| crystal | space group | system | theory | remark | result | lab value |
|---|---|---|---|---|---|---|
| lutetium orthoniobate | F-43m | - | DFT-PBEsol | - | shear modulus (Hill average) 10.74 GPa; Young's modulus (Hill average) 30.67 GPa; elastic constant C11 80.66 GPa; elastic constant C12 65.75 GPa; elastic constant C44 13.72 GPa | - |
| SrCaBr2 | R-3m | - | hybrid DFT (HSE06) | - | lowest optical phonon at the zone centre (negative if imaginary) 25.77 cm⁻¹ | - |
| body-centered cubic molybdenum | - | -0.5% uniaxial strain along [110] | PBEsol+DMFT | - | largest lasting moment of a d shell in the paramagnet 0.061 μB; largest instantaneous moment of a d shell 1.746 μB; mass enhancement of the quasiparticles 1.102 | - |
| hcp aluminium | P6_3/mmc | - | MACE-MPA-0 (machine-learned potential) | - | volume 16.5 Å³ per atom | Al (Fm-3m): volume = 16.41 Å³/atom (diffraction) |
| NbV2Al3 | C2/m | - | DFT (r2SCAN) | - | volume 15.0 Å³ per atom | - |
| WMoO6 | R3m | at 4 GPa | hybrid DFT (HSE06) | without LO-TO splitting | top optical phonon 1117 cm⁻¹ | - |
| Zr2N2Se | P6_3/mmc | +1% biaxial strain in the (0001) plane | PET-OMAD-S+D3(BJ) (machine-learned potential) | - | lowest optical phonon at the zone centre (negative if imaginary) 77.62 cm⁻¹ | - |
| CaNbO3 | R3c | - | MACE-MPA-0 (machine-learned potential) | - | bulk modulus 174 GPa | - |
| Ta2V3CN4 | P3m1 | - | AM05 | - | volume 9.5 Å³ per atom | - |
| InAu2Sb | R-3m | +1.6% uniaxial strain along [1-100] | mBEEF | - | volume 22.4 Å³ per atom | - |
| BaGa | C2/m | - | DFT (r2SCAN) | - | lattice constant a 7.712 Å; lattice constant b 4.442 Å; lattice constant c 9.476 Å; density 4.375 g/cm³; mean distance to the nearest neighbour 3.027 Å; mean distance from Ba to its 6 nearest neighbours 3.500 Å | - |
| NiSnF6 | R-3 | -1% uniaxial strain along [0001] | DFT (LDA) | - | largest spin moment on one atom 1.677 μB; energy relative to the unstrained cell 0.210 meV/atom; uniaxial stress, positive in tension -0.628 GPa | - |